Simulation summary

Ti$_3$Se$_2$S$_3$Te (space group P1) was studied in vdW-DF-cx (remark: doubtful: it includes the strain energy of another functional's geometry), where its formation enthalpy equals -1.4 eV/atom.

Within DFT-PBEsol, Hg4ZnS5 (space group I-4m2) is found to have a formation enthalpy of -0.3 eV/atom.

Within MS2, a nanosheet of ilmenite TiSnO$_3$ (1 ML) (remark: doubtful: it includes the strain energy of another functional's geometry) is found to have a formation enthalpy of -2.5 eV/atom.

Within DFT-PBEsol, Hf3TiV2Ta4C10 (space group Pm) is found to have a formation enthalpy of -0.7 eV/atom.

A nanosheet of BiInS (space group C2/m) (1 ML) was studied in optB88-vdW (remark: doubtful: it includes the strain energy of another functional's geometry), where its formation enthalpy equals -0.3 eV/atom.

Within DFT (LDA), Al$_3$Cu$_2$RhZr$_3$ (space group P$\bar{6}$2m) (remark: doubtful: it includes the strain energy of another functional's geometry) is found to have a formation enthalpy of -0.6 eV/atom.

Zn$_4$SbPN$_6$ (space group Cm) was studied in rev-vdW-DF2 (remark: doubtful: it includes the strain energy of another functional's geometry), where its formation enthalpy equals -0.2 eV/atom.

Within DFT-PBEsol, MoV$_2$Ge$_2$ (space group P4/mbm) is found to have a formation enthalpy of -0.2 eV/atom.

Within DFT-HSE06, InNi$_3$ (space group I4/mmm) (remark: doubtful: it includes the strain energy of another functional's geometry) is found to have a formation enthalpy of 0.0 eV/atom. Experiment gives InNi3 (P63/mmc) a formation enthalpy of -46.93 kJ/mol (298.15 K, experimental value quoted from Schmid).

GaAgSc (space group P$\bar{6}$2m) was studied in DFT-r2SCAN, where its formation enthalpy equals -0.4 eV/atom.

Within DFT-PBEsol, Cd2SeTe (space group I-42d) is found to have a formation enthalpy of -0.5 eV/atom.

Within r2SCAN+rVV10, GaBi$_3$S$_3$TeSe$_2$ (space group Pm) is found to have a formation enthalpy of -0.4 eV/atom.

AlMo$_2$C (space group R3m) was studied in DFT-HSE06 (remark: doubtful: it includes the strain energy of another functional's geometry), where its formation enthalpy equals -0.2 eV/atom.

Within DFT-HSE06, Au$_2$La (space group Imma) (remark: doubtful: it includes the strain energy of another functional's geometry) is found to have a formation enthalpy of -0.8 eV/atom.

AgYS$_2$ (space group C2) was studied in DFT-PBEsol, where its formation enthalpy equals -1.4 eV/atom.

Within DFT-HSE06, PtNiCu2Al6 (space group Cm) (remark: doubtful: it includes the strain energy of another functional's geometry) is found to have a formation enthalpy of -0.6 eV/atom.

InAu$_2$Ag$_3$ (space group P1) was studied in SevenNet-l3i5 (machine-learned potential), where its formation enthalpy equals -0.1 eV/atom.

Within PET-OMat-S (machine-learned potential), InAu$_4$Sr$_2$Si$_3$ (space group P$\bar{4}$m2) is found to have a formation enthalpy of -0.5 eV/atom.

Within vdW-DF3-opt2, TiZr$_2$N (space group Immm) (remark: doubtful: it includes the strain energy of another functional's geometry) is found to have a formation enthalpy of -1.0 eV/atom.

AgCuBaO$_2$ (space group C2/c) was studied in SevenNet-0 (machine-learned potential), where its formation enthalpy equals -1.3 eV/atom.

Mg3Ir2Cu (space group Cmmm) was studied in DFT-PBEsol, where its formation enthalpy equals -0.2 eV/atom.

ordered PtSe$_{1.8}$Te$_{0.2}$ (space group Cm) was studied in PET-OMat-S (machine-learned potential) (remark: doubtful: it includes the strain energy of another functional's geometry), where its formation enthalpy equals -0.4 eV/atom.

Pd$_4$Se (space group P$\bar{4}$2$_1$c) was studied in DFT-r2SCAN, where its formation enthalpy equals -0.2 eV/atom.

Within DFT-r2SCAN, Al$_3$Sc$_5$ (space group P4/mmm) is found to have a formation enthalpy of -0.4 eV/atom.